Calculated properties

TiMo3N4 (space group P2/m), -0.8% biaxial strain in the (001) plane
functional: DFT-r2SCAN
average volume per atom: 9.8 Å^3/atom

Ga3ScO6 (space group R3)
functional: DFT-PBEsol
average volume per atom: 10.2 Å^3/atom

β-tin telluride
functional: DFT-PBEsol
average volume per atom: 31.1 Å^3/atom
experiment: volume = 31.55 Å³/atom (diffraction)

gamma-TiCu (space group P4/nmm)
functional: SevenNet-0 (machine-learned potential)
average volume per atom: 14.4 Å^3/atom
experiment: volume = 14.22 Å³/atom (diffraction)

ordered Hf0.75Zr0.25O2 (space group I-42m)
functional: DFT-PBE
average volume per atom: 11.4 Å^3/atom

bismuth antimonide (BiSb) (space group F-43m)
functional: MACE-MPA-0 (machine-learned potential)
average volume per atom: 46.2 Å^3/atom

CsBa2AsBr2 (space group P-6m2), +0.75% biaxial strain in the (0001) plane
functional: DFT-PBEsol
average volume per atom: 40.2 Å^3/atom

Ta3NbO10 (space group Pmm2), +0.5% biaxial strain in the (001) plane
functional: DFT-PBE
average volume per atom: 12.8 Å^3/atom

Y2NF2Br (space group P-6m2)
functional: DFT (LDA)
average volume per atom: 16.6 Å^3/atom

Mo6Al7 (space group R-3m), -0.8% uniaxial strain along [11-20]
functional: SevenNet-0 (machine-learned potential)
average volume per atom: 15.2 Å^3/atom

ordered Cd0.5Zn0.5Te (space group P3m1)
functional: DFT-PBE
average volume per atom: 32.8 Å^3/atom

Ga2AlN3 (space group P3m1), -1% biaxial strain in the (0001) plane
functional: DFT-PBEsol
average volume per atom: 10.9 Å^3/atom